When SrHf2N3 (P-3m1, #164) is calculated with r²SCAN, the net magnetic moment is 0.00 μB per atom.
We ran r²SCAN on CuPtO2 (C2/m, #12) and found that its formation energy is -0.36 eV per atom.
When Zr3Po3Cl14 (P2, #3) is calculated with HSE06+D3, the volume is 28.4 Å³ per atom.
We ran r²SCAN on HfF4 (C2/c) and found that its volume is 12.0 Å³ per atom. In experiments on it, the volume is 11.89 Å³/atom (diffraction).
When CuSi2P3 (Cc) is calculated with HSE, the calculated band gap is 0.97 eV.
When BiBrF2 (P-3m1, #164) is calculated with r2SCAN+rVV10, the net magnetic moment is 0.00 μB per atom.
We ran r²SCAN on BiSn2Te2 (R3m, #160) and found that its width of the hyperbolic range of photon energy is 0.00 eV, its chroma C* is 6, its lightness L* is 84, its redness a* is 6, its yellowness b* is 0.00 and its least plasma energy over polarisations is 5.62 eV.
When SrNiH3 (Pm-3m) is calculated with r²SCAN, the formation energy is -0.46 eV per atom.
We ran r²SCAN on Sr4PtSe3 (Pm-3m) and found that its electronic permittivity is 5.71.
We ran r²SCAN on Na2PtSe2 (Cmc2_1, #36) and found that its static dielectric constant is 11.9.
When Al2IBr (Cm) is calculated with r2SCAN+rVV10, the net magnetic moment is 0.00 μB per atom.
When MgRh6Ir (Fm-3m, #225) is calculated with GGA-PBEsol, the volume is 13.7 Å³ per atom.
When Rb4Nb3SbO12 (R-3m, #166) is calculated with r²SCAN, the net magnetic moment is 0.00 μB per atom.
When LiAlSiSe4 (I222, #23) is calculated with HSE, the calculated band gap is 3.42 eV.
When BaLaAu2Sb2 (P-3m1) is calculated with anisotropic Eliashberg theory in PBEsol, the superconducting temperature by anisotropic Eliashberg theory is 1.2 K.
We ran r2SCAN+rVV10 on Ba3TeO4Br2 (Amm2, #38) and found that its formation energy is -2.48 eV per atom.
We ran r²SCAN on KTi2OTe2 (P4/mmm) and found that its volume is 23.8 Å³ per atom.
When LiMn2FeO6 (R3, #146) is calculated with derived from r2SCAN+U and from harmonic phonons (PBEsol), the harmonic heat capacity per volume at 298 K by PBEsol is 3.34 MJ/(m³·K).
We ran a learned potential, on a structure that the potential relaxed and DFT didn't on La3ZrSb3Te2 (P63/mcm) and found that its volume by a learned potential, on a structure that it relaxed and DFT didn't is 28.31 Å³ per atom, its formation energy by a learned potential, on a structure that it relaxed and DFT didn't is -1.350 eV per atom and its energy above rivals by a learned potential, on a structure that it relaxed and DFT didn't is 90 meV per atom.
When La2AsO4(N3) (C2/m) is calculated with r2SCAN+rVV10 (remark: without LO-TO splitting), the highest zone-center phonon frequency is 2179 cm⁻¹.
We ran GGA-PBEsol on HfBi2 (I4/mcm) and found that its logarithmic mean energy of the phonons that couple is 9.2 meV and its product of λ and the phonons' mean square energy is 29 meV².
We ran r2SCAN+D4 on NbON (Pmmn) and found that its density-of-states mass of the electrons is 1.96 mₑ, its electrons' least distance to the next band, among the states near their edge is 0.92 eV, its electron mass in the lightest direction is 0.17 mₑ, its electrons' distance to the next band at their edge is 1.01 eV, its density-of-states mass of the holes is 1.45 mₑ and its holes' least distance to the next band, among the states near their edge is 0.43 eV.
We ran r2SCAN+rVV10 on NaTlBi2S4 (C2/m, #12) and found that its net magnetic moment is 0.00 μB per atom.
When LuMn3B2 (P6/mmm, #191) is calculated with phonons alone in PBEsol, with the spins held in order, at 300 K, the phonon-limited mean free path of electrons at 300 K is 5.7 nm and the phonon-limited resistivity at 300 K is 31.03 μΩ cm.